Simulation summary

[r2SCAN+SOC] cubic LiMoOsAl (F-43m): volume = 13.8 Å³ per atom
[BEEF-vdW] triclinic CrGe2F6 (P-1): volume = 18.9 Å³ per atom
[DFT-r2SCAN] Sc4Ni5Zn (P4/mmm): volume = 14.8 Å³ per atom
[DFT-PBEsol] YB (Cmcm): volume = 17.8 Å³ per atom
[SevenNet-l3i5 (machine-learned potential)] orthorhombic Pd3In2As (Cmc2_1): volume = 19.3 Å³ per atom
[SevenNet-l3i5 (machine-learned potential)] monoclinic Y4Ga2O (P2_1/m): volume = 25.2 Å³ per atom
[PET-OMat-S (machine-learned potential)] orthorhombic Nb3Ir5 (Amm2): volume = 15.7 Å³ per atom
[r2SCAN+rVV10] monoclinic CaTlI3 (P2_1/m): volume = 40.9 Å³ per atom
[DFT-r2SCAN] cubic W (Pm-3n): volume = 16.2 Å³ per atom [experiment: volume 16.42 Å³/atom (diffraction)]
[DFT-PBEsol] triclinic K2AuI3Br2 (P-1): volume = 37.2 Å³ per atom
[DFT-HSE06] orthorhombic Pt4SeS3O16 (Imm2): volume = 11.7 Å³ per atom
[DFT-HSE06] rhombohedral Sr2MgV2O8 (R-3m): volume = 13.5 Å³ per atom
[SevenNet-0 (machine-learned potential)] LaBi3In4O12 (Pm): volume = 14.3 Å³ per atom
[SG4] VNi2 (C2/m): volume = 11.0 Å³ per atom [experiment: VNi2 (Immm): volume 11.57 Å³/atom (diffraction)]
[SevenNet-0 (machine-learned potential)] hR24-WB3: volume = 9.3 Å³ per atom
[DFT-PBEsol] rhombohedral MgAl2HfO6 (R3): volume = 9.7 Å³ per atom